Compound; Symmetry; Case; Theory; Remark; Calculated smallest valence-to-conduction band gap at the same k-point [eV]; observed
SnSi9; Imm2; -; GLLB-SC; -; 0.572; -
CdSeO4; Cmcm; +2.25% uniaxial strain along [100]; HSE06@PBE; -; 3.818; -
monoclinic CdSnO2; P2_1/m, No. 11; on the lattice of PbSnO2; HSE06@PBE; -; 1.210; -
AlN; -; -; GW (G₀W₀@LDA); -; 5.851; band gap = 6.1 eV (direct)
Ge2BiSb3Te8; R3m; -0.75% biaxial strain in the (0001) plane; rev-vdW-DF2; -; 0.241; -
CdSeMoO6; -; two-dimensional (2D) nanosheet, -3% biaxial strain in its plane; r²SCAN; -; 3.809; -
MgCdSSe; P3m1; -0.8% biaxial strain in the (10-10) plane; HSE06@PBE; -; 2.213; -
cubic Al3GaAs4; P-43m, No. 215; +3% biaxial strain in the (111) plane; HSE06; -; 1.489; unstrained Ga0.25Al0.75As (alloy, F-43m): smallest direct gap = 2.42 eV (300 K, Schottky barrier photoresponse)
ilmenite LiNbO3; -; -1.2% biaxial strain in the (0001) plane; HSE06@PBE; -; 5.935; unstrained LiNbO3 (R3c): smallest direct gap = 3.8 eV (single crystal, optical absorption)
thortveitite-type In2Ge2O7; -; at 10 GPa; HSE06@PBE; -; 3.992; In2Ge2O7 (C2/m) at ambient pressure: band gap = 4.43 eV
TiSi2O6; C222; -; rVV10; -; 4.149; -
Ge2SbAsSe5; P3m1; -; LDA; doubtful: the gap is so narrow that the bands may be crossed or inverted; 0.144; -
B1 PbS; -; -; PBE; -; 0.289; smallest direct gap = 0.41 eV (rocksalt, 300 K, direct)
ZnTe; -; +2.4% biaxial strain in the (001) plane, other dimensions held; revPBE+D3(BJ); -; 1.226; unstrained ZnTe (F-43m): band gap = 2.26 eV
β-Y2Si2O7; -; -; PBEsol0; -; 7.143; -
α-PbO; -; -; LDA; -; 2.108; smallest direct gap = 2.84 eV (300 K, optical absorption)
monoclinic Sr4AlSbO8; C2/m, No. 12; -; r²SCAN; -; 3.715; -
cubic Cs2RbInF6; Fm-3m, No. 225; -; GW (G₀W₀@PBE); -; 8.785; -
trigonal WTeMoO9; P3m1, No. 156; +4.5% shear strain between [0001] and [1-100]; PBE0@PBE; -; 4.024; -
monoclinic ZrCl4; P2/c, No. 13; at 3 GPa; HSE06; -; 4.474; -
Ga2AlAs2Sb; Imm2; -1.5% uniaxial strain along [100]; PBEsol; -; 0.345; -
trigonal CdHgBe2Se4; P3m1, No. 156; -; LAK; -; 1.277; -
orthorhombic Ga5P2As3; Imm2, No. 44; -2% uniaxial strain along [010]; PBEsol+D3; -; 0.983; unstrained GaAs0.6P0.4 (alloy, F-43m): band gap = 1.91 eV (300 K)
rhombohedral CdMg4S4Te; R3m, No. 160; -; PBE; -; 0.901; -